Calculated properties

Crystal	Symmetry	System	Theory	Remark	Calculated band gap [eV]	measured
CdHg3MgSe5	Imm2, no. 44	-	B3LYP	-	0.93	-
La2TaNbO8	C2, no. 5	biaxially strained by +0.8% in the (100) plane	GW (G₀W₀@HSE06)	-	6.01	-
MoZrW2C4	P2/m, no. 10	-	HSE06	-	0.00	-
CsMnF6	R-3m	on the lattice of CsReF6	PBEsol	-	0.00	-
C6F15P	R-3, no. 148	P = 6 GPa	MGGAC	-	5.49	-
Be3CdHg3S7	R3m	+1% uniaxial strain along [0001]	HLE17	-	0.91	-
tetragonal SrCuO2	-	uniaxial [001] strain of +0.75%	HSE06	-	0.00	unstrained SrCuO2 (phase not stated): optical gap 1.8 eV
cubic double perovskite Ba2UZnO6	-	-	EV93	-	1.74	-
AlZn2SbO6	R3, no. 146	-	HSE06	-	3.91	-
CaZn3Se3Te	R3m, no. 160	-	HSE06	-	1.74	-
SbTeBr	P3m1, no. 156	fixed SbSeBr cell	PBEsol+D3	-	0.75	-
LaAuGa6	P4/mmm, no. 123	biaxially strained by -1.5% in the (001) plane	PBEsol	-	0.00	-
Li2Ga3AlIn2	Immm, no. 71	-	HSE06	-	0.00	-
Au6In5Bi	R32, no. 155	uniaxial [1-100] strain of +4.5%	HSE06	-	0.00	-
Ga4AlAsN6	R3, no. 146	-	HSE06	-	1.63	-
Bi3NbO7	C2221	-	evGW0@r²SCAN	-	3.03	-
LuKO2	R-3m, no. 166	-	HSE06	-	2.28	-
SnI3F	Pnma, no. 62	P = 4.5 GPa	PBEsol+D3	-	0.16	-
InSbSe2Te	P3m1, no. 156	-	HSE12	-	0.62	-
C4H12Si	Pnma, no. 62	-	r²SCAN+D4	-	6.32	-
UNi2Al3	P6/mmm	-	rMS-RPBEl	not the ground state	0.00	band gap 0 eV (a metal, no gap)
barium calcium tungsten oxide (Ba2CaWO6)	C2/m, no. 12	-	HSE06	-	4.38	Ba2CaWO6 (I4/m): band gap 3.6 eV (powder, diffuse reflectance)
hexagonal strontium nickelate	P63/mmc, no. 194	P = 9 GPa	GW (G₀W₀@HSE06)	doubtful: the differences between the cells may be largely numerical noise or rounding	3.72	-
Pd2CuIn	P4/mmm, no. 123	biaxially strained by +2% in the (110) plane	HSE06	-	0.00	-